Calculated properties

With rMS-RPBEl, we obtain for Bi1 N1 Y2 [No. 129] (applied [100]–[001] shear of +4.5%) a density of states within about 0.2 eV of the Fermi level of 0.082 states/eV per atom.
Calculations on Te1 Ti3 [No. 223] with PBEsol+DMFT yield a largest lasting moment of a d shell in the paramagnet of 0.281 μB, a largest instantaneous moment of a d shell of 1.699 μB and a mass enhancement of the quasiparticles of 1.268.
Calculations on Be1 Pb3 S1 Te3 [No. 160] with DFT-PBEsol (remark: without LO-TO splitting) yield a highest zone-center phonon frequency of 574 cm-1.
Calculations on In2 Mn3 Si1 [No. 65] with OFR2 (remark: doubtful: the cells may differ in a second way, such as a distortion that only some of them made, so their differences needn't come from the stated change) yield a largest spin moment on one atom of 3.015 μB.
With DFT-r2SCAN, we obtain for As1 Ba1 O6 Sb1 [No. 149] (remark: doubtful) a hole mass (harmonic mean over directions) of 3.098 m_e.
With PET-OMAD-S (machine-learned potential), we obtain for C2 Cr3 N3 Ta2 [No. 156] a volume of 9 Å³/atom.
With r²SCAN+SOC, we obtain for Bi1 Cu1 Sn1 [No. 166] (at 6 GPa) (remark: doubtful) a density of states within about 0.2 eV of the Fermi level of 0.405 states/eV per atom.
Calculations on Br5 Li2 Ni1 [No. 8] (+1.6% (010) biaxial strain, out-of-plane dimension fixed) with DFT-PBEsol yield a mean distance to the nearest neighbour of 2.450 Å, a shortest distance from Li to its first shell of neighbours of 2.618 Å and a longest distance from Li to its first shell of neighbours of 2.665 Å.
Calculations on Ta3Cu5 [P4/mmm] (+1.6% biaxial strain in the (001) plane) with DFT-PBEsol yield a volume of 14 Å³/atom.
Calculations on tetra-auricupride (AuCu) with DFT-PBEsol yield a lattice constant a of 2.782 Å, a lattice constant c of 3.674 Å, a density of 15.21 g/cm³ and a mean distance to the nearest neighbour of 2.692 Å. Experiment gives it a = 2.8, c = 3.67 Å (X-ray diffraction). Experiment gives AuCu (tetra-auricupride, P4/mmm) a density of 15.03 g/cm³.
With DFT-r2SCAN, we obtain for A15 Mo3Si [Pm-3n] (+1.5% biaxial strain in the (001) plane) an energy relative to the unstrained cell of 10.60 meV/atom and a mean in-plane stress, positive in tension of 7.823 GPa.
With DFT-r2SCAN, we obtain for vacancy-ordered double perovskite Cs2SnCl6 [No. 225] a lattice constant a of 10.46 Å, a density of 3.469 g/cm³, a mean distance to the nearest neighbour of 2.731 Å and a shortest distance from Sn to another atom of 2.454 Å. As measured, Cs2SnCl6 (Fm-3m) has a = 10.381 Å (cubic).